Calculated properties

[rVV10] Ga2SeS (Cm): bulk modulus B0 = 33 GPa
[MACE-MPA-0 (machine-learned potential)] Mn4Co8ZnIn3 (Pm-3m): bulk modulus B0 = 143 GPa
[SevenNet-0 (machine-learned potential)] tetragonal YSc₂Sb₃ (I4/mmm, #139): bulk modulus B0 = 56 GPa
[PET-OMat-S (machine-learned potential)] rhombohedral LaIrAs₂ (R3̄m, #166): bulk modulus B0 = 115 GPa
[DFT (PBEsol)] rhombohedral Ba₂AuP (R3̄m, #166): bulk modulus B0 = 30 GPa
[DFT (PBEsol)] hexagonal ordered SrAuP₀.₅As₀.₅ (P6̄m2, #187): bulk modulus B0 = 68 GPa
[PET-OMat-S (machine-learned potential)] cubic ordered AlTe₀.₇₅S₀.₂₅ (Pm3̄m, #221): bulk modulus B0 = 47 GPa
[PET-OMAD-S (machine-learned potential)] tetragonal ZrMoN (P4/nmm, #129): bulk modulus B0 = 246 GPa
[SevenNet-0 (machine-learned potential)] triclinic ordered Ba₂ZnAs₀.₅P₁.₅ (P1, #1): bulk modulus B0 = 30 GPa
[DFT (r2SCAN)] monoclinic Ag₃AuSn (Cm, #8): bulk modulus B0 = 83 GPa
[PET-OMat-S (machine-learned potential)] RhCo4 (P-6m2): bulk modulus B0 = 174 GPa
[PET-OMat-S (machine-learned potential)] rhombohedral YInSe₂ (R3m, #160): bulk modulus B0 = 36 GPa
[MACE-MPA-0 (machine-learned potential)] tetragonal ordered IrRhZnAl₀.₅In₀.₅ (P4̄2m, #111): bulk modulus B0 = 179 GPa
[hybrid DFT (HSE06)] Sc4CSe2S (Cmmm): bulk modulus B0 = 102 GPa
[hybrid DFT (HSE06)] monoclinic ordered CaSn₀.₅Si₀.₅O₃ (C2/m, #12): bulk modulus B0 = 173 GPa
[DFT (r2SCAN)] monoclinic ordered HgSe₀.₂₅S₀.₇₅ (Cm, #8): bulk modulus B0 = 55 GPa
[MACE-MPA-0 (machine-learned potential)] monoclinic Cu₄TiSiSe₂Te₄ (Cm, #8): bulk modulus B0 = 40 GPa
[DFT (PBEsol)] monoclinic ordered Mg₀.₂₅Zn₀.₅Hg₀.₂₅S₀.₂₅Te₀.₇₅ (Pm, #6): bulk modulus B0 = 47 GPa
[PET-OMat-S (machine-learned potential)] orthorhombic CuGe₃As₄ (Pmn2₁, #31): bulk modulus B0 = 56 GPa
[DFT (PBEsol)] monoclinic RbK₂SnSb₃ (Cm, #8): bulk modulus B0 = 19 GPa
[SevenNet-l3i5 (machine-learned potential)] SrScCuTe3 (Cmcm): bulk modulus B0 = 37 GPa
[MACE-MPA-0 (machine-learned potential)] tetragonal ordered Hf₀.₂₅Ti₀.₇₅MoN (I4mm, #107): bulk modulus B0 = 233 GPa
[PET-MAD-S 1.6+D3(BJ) (machine-learned potential)] CdZnSi2As4 (I-4): bulk modulus B0 = 70 GPa
[DFT (PBEsol)] monoclinic SnO₂ (C2/m, #12): bulk modulus B0 = 132 GPa [experimental value: SnO2 (P42/mnm): bulk modulus 203 GPa (polycrystal, ultrasonic)]
[PET-OMat-S (machine-learned potential)] trigonal InMnGaF₆ (P312, #149): bulk modulus B0 = 33 GPa
[MACE-MPA-0 (machine-learned potential)] orthorhombic Ti₆V₆CrCu₂ (Fmmm, #69): bulk modulus B0 = 121 GPa
[PET-MAD-S 1.6 (machine-learned potential)] rhombohedral Rb₂AuCl (R3̄m, #166): bulk modulus B0 = 13 GPa
[SevenNet-l3i5 (machine-learned potential)] Li2BeSi (Imm2): bulk modulus B0 = 62 GPa
[DFT (PBEsol)] V2NiSi2 (C2/m): bulk modulus B0 = 200 GPa
[DFT (PBEsol)] chalcopyrite AgAlS2 (I-42d): bulk modulus B0 = 75 GPa
[MACE-MPA-0 (machine-learned potential)] monoclinic CoPdAs₆ (C2/m, #12): bulk modulus B0 = 106 GPa
[MACE-MPA-0 (machine-learned potential)] cubic BaSrZnSeO₆ (F4̄3m, #216): bulk modulus B0 = 120 GPa